DFT results

compound & system & method & a [angstrom] & lattice parameter c [angstrom] & density [g cm⁻³] & average nearest-neighbor distance [angstrom] & shortest center-to-vertex distance in the Mo coordination polyhedron [angstrom] & maximum first-shell bond length around molybdenum [angstrom] & measured \\
\hline
layered hexagonal MgMoN2 & (0001) in-plane biaxial strain of -1% & DFT-PBEsol & 2.870 & 10.54 & 6.547 & 2.108 & 2.098 & 2.098 & unstrained MgMoN2 (P63/mmc): a = 2.911, c = 10.55 Å (298 K, diffraction) \\